Computed values

r2SCAN+rVV10 gives a pseudomorphic molybdenum monolayer on tantalum (110) (remark: the added element's arrangement is assumed) an electron work function of 4.53 eV. When NiAl (Pm-3m) is measured, the work function is 4.8 eV (single crystal, (110) face). PBEsol predicts that the (430) face of NiAl (nickel monoaluminide) (#221) (miscut from (110), not reconstructed, second most favorable edge in PBEsol at the middle of the chemical potential range, most undercoordinated atom Ni with 8 neighbors, 0.5 Al atoms per period short of the bulk-plus-terrace count) (remark: not checked against measurements) has an electron work function of 4.73 eV. When Pd2Si (P-62m) is measured, the work function is 5.1 eV (approximate mid-value of reported values). optB88-vdW//rev-vdW-DF2 predicts that the (10-10) surface of Pd2Si (P-62m) (outer planes as cut: Si/Pd/Pd2Si/Pd at depths of 0.0/0.4/1.9/3.4 Å) (remark: not checked against measurements) has an electron work function of 4.82 eV. optB88-vdW//rev-vdW-DF2 predicts that Rh2 Si1(111) (#62) (outer planes as cut: Si/Rh/Rh/Si at depths of 0.0/0.1/0.3/0.4 Å, axes: 5.5 × 3.9 × 7.4 Å) (remark: not checked against measurements) has an electron work function of 4.89 eV. r²SCAN gives brittle cleavage on a (111) plane containing an interstitial nitrogen layer in Cu (copper) (#225) (nitrogen sheet concentration 4.52/nm², equivalent to 1 in every 4 primitive planar cells, neutral supercell, split at an interlayer distance of 2.06 Å and then relaxed, N on the exposed face) an electron work function (of the face with N) of 5.87 eV. r²SCAN gives brittle cleavage on a (0001) plane containing an interstitial hydrogen layer in Ru (ruthenium) (#194) (hydrogen sheet concentration 3.95/nm², equivalent to 1 in every 4 primitive planar cells, neutral supercell, split at an interlayer distance of 2.13 Å and then relaxed, H on the exposed face) an electron work function (of the face with H) of 5.04 eV. RPBE on rescaled PBEsol geometries gives the (2 2 -1) surface of WSi2 (C11b structure, unreconstructed, vicinal to (110), third lowest-energy edge termination in PBEsol at midway chemical potentials, whose least coordinated atom is W with 5 neighbours, with 1 fewer Si atom per period than the crystal and its terraces would have) (remark: not checked against measurements) an electron work function of 3.96 eV. r2SCAN+rVV10 predicts that W(110) under 1.5% of biaxial compression has an electron work function of 5.06 eV. Measurements on MoSi2 (I4/mmm) find a work function of 4.73 eV. rev-vdW-DF2 gives the (112) face of MoSi2 (molybdenum disilicide) (#139) (outer planes as cut: Si/Mo/Si/Si at depths of 0.0/0.6/1.3/2.0 Å, axes: 3.2 × 3.2 × 7.9 Å) (remark: not checked against measurements) an electron work function of 4.93 eV. Measurements on TaSi2 (P6222) find a work function of 4.71 eV (298 K). rev-vdW-DF2 predicts that the (11-21) face of TaSi2 (tantalum disilicide) (#181) (outer planes as cut: Si/TaSi/Si/TaSi at depths of 0.0/0.1/1.5/1.6 Å) (remark: not checked against measurements) has an electron work function of 4.58 eV. PBEsol gives the crystal surface cut parallel to the (5 -1 1) plane of RuAl (ruthenium aluminide) (#221) (unreconstructed, vicinal to Al-ended (100), third lowest-energy edge termination in PBEsol at midway chemical potentials, whose least coordinated atom is Al with 7 neighbours, with 1 fewer Al atom per period than the crystal and its terraces would have) (remark: not checked against measurements) an electron work function of 3.96 eV. RPBE//rev-vdW-DF2 gives the (100) face of Mo5Si3 (pentamolybdenum trisilicide) (#140) (outer planes as cut: Mo2/Mo2/Si2/Mo2 at depths of 0.0/0.5/1.0/1.9 Å, axes: 9.7 × 9.7 × 4.9 Å) (remark: not checked against measurements) an electron work function of 3.95 eV.